DFT results

1. SnMgAg2Cl6 [R3]: r²SCAN formation energy from the elements -1.2 eV per atom
2. Sr3SiO [Imma]: LDA maximum phonon frequency at Γ (simulation cell) 364.7 cm-1
3. Zn2AgLi [Fm-3m]: PET-OMAD-S (machine-learned potential) volume 14 Å³/atom
4. ordered Cd0.5Hg0.25Zn0.25Te [Cm]: GGA-PBEsol (remark: without LO-TO splitting) maximum zone-center phonon frequency (no LO-TO splitting) 174 cm-1
5. SnBaF6 [Cmme]: r²SCAN formation energy from the elements -3.3 eV per atom
6. ordered Cd0.25Hg0.25Zn0.5Te [Cm], [100] axis strained uniaxially by +1%: HSE maximum distance from Cd to its first-shell neighbors 2.845 Å, strain averaged over the two transverse directions -0.257 %
7. CrAgO2 [Cmcm]: DD-r2SCANH net spin moment 0.0 μB/atom
8. Zn3CaO4 [R-3m]: rigid-ion Morse (force field) volume 10 Å³/atom
9. ordered Mg0.5Zn0.5Se [R3m], +3% biaxial strain parallel to (0001): GGA-PBEsol lowest q = 0 optical phonon frequency ν_opt (minus sign if imaginary) 51.52 cm-1, isotropic average of the lattice thermal conductivity tensor at 300 K 8.623 W m⁻¹ K⁻¹, lattice thermal conductivity perpendicular to the c axis at 300 K 9.105 W m⁻¹ K⁻¹, κL along the c axis at 300 K 7.659 W m⁻¹ K⁻¹, average lattice thermal conductivity of the isotopically pure crystal at 300 K 8.984 W m⁻¹ K⁻¹
10. delta′-NbN [P63/mmc], +1% biaxial strain in the (11-20) plane: r²SCAN calculated band gap 0.0 eV [measured: unstrained NbN (Fm-3m): band gap = 0 eV (a metal, no gap)]
11. ScHf5 [P-62m]: PET-OMAD-S (machine-learned potential) formation energy from the elements 0.0 eV per atom
12. GaKO2 [P-3m1]: DD-r2SCANH calculated Eg (direct) 6.622 eV
13. HgCd4Se5 [I-4]: GGA-PBEsol calculated Eg (direct) 0.170 eV
14. Si2CN4 [Aea2]: HSE06+BSE EB of the lowest-lying direct exciton 1.514 eV, 589 nm refractive index with excitonic contributions included 1.900
15. GaIn2Sc3N6 [P3m1], sheared by +3.38% between the [1-100] and [0001] axes: r2SCAN+D3(BJ) calculated Eg (direct) 1.605 eV
16. PtZrSSe3 [P3m1], +1.5% biaxial strain parallel to (0001): HSE06+D3(BJ) calculated Eg (direct) 0.846 eV, E_strain 5.497 meV per atom, average in-plane stress (tensile positive) 2.600 GPa
17. ZnMg2C3N6 [C2/m]: MVS directional harmonic mean hole mass ⟨1/mh*⟩⁻¹ 0.998 mₑ
18. AuAgMg4Eu2 [Amm2]: HSE net spin moment 1.8 μB/atom
19. Al4FeCr3 [P4/mmm]: PET-OMat-S (machine-learned potential) (remark: not the ground state; without LO-TO splitting) maximum zone-center phonon frequency (no LO-TO splitting) 344 cm-1
20. MnCd2I5Cl [Cm], [100] axis strained uniaxially by +1.5%: r²SCAN maximum site-projected spin moment 4.531 μB
21. Ba4N2Se [Cmcm]: PET-OMat-S (machine-learned potential) volume 30 Å³/atom
22. Ga4PtRu2 [I4/mmm]: r²SCAN a 5.943 Å, c-axis length 6.029 Å, D_calc 10.55 g/cm³, nearest-neighbor distance averaged over all atoms 2.586 Å
23. Rb4OBrI [I4mm]: optB88-vdW formation energy from the elements -1.8 eV per atom
24. ordered Mg0.5Hg0.5S [R-3m]: r2SCAN+D3(BJ) volume 24 Å³/atom
25. wurtzite GaAs [P63mc]: GGA-PBEsol (remark: without LO-TO splitting) maximum zone-center phonon frequency (no LO-TO splitting) 263 cm-1 [measured: GaAs (P63mc): highest zone-centre phonon = 267 cm⁻¹ (nanostructure, Raman scattering at room temperature)]
26. GaSrSi [P-6m2]: HISS+SOC electronic DOS in a window of about ±0.2 eV centered on the Fermi energy 0.279 states/eV per atom, ⟨vF⟩ 7.767 10⁵ m/s
27. LaTaO4 [Cmc21]: r²SCAN lowest q = 0 optical phonon frequency ν_opt (minus sign if imaginary) 54.44 cm-1
28. WMnBaO6 [P312], [11-20] axis strained uniaxially by +1%: LAK maximum site-projected spin moment 2.892 μB
29. ordered CaCu2Te1.5Se0.5 [Cm], pressure: 3 GPa: r²SCAN calculated Eg (direct) 1.079 eV
30. InSb3Se3Te3 [Pm]: BEEF-vdW (remark: doubtful: the gap is so narrow that the bands may be inverted) directional harmonic mean hole mass ⟨1/mh*⟩⁻¹ 0.341 mₑ
31. Ca2Ni4B4ON [Cmmm]: r²SCAN D_calc 5.150 g/cm³, nearest-neighbor distance averaged over all atoms 1.823 Å, a 4.902 Å, lattice parameter b 10.42 Å, c-axis length 4.900 Å, average Ni-site bond length (4 nearest neighbors) 2.076 Å
32. BiAgFr2Cl6 [Fm-3m]: GAM average ε∞ 3.723, long-wavelength refractive index n∞ averaged over polarisation directions 1.929, ne − no 0.000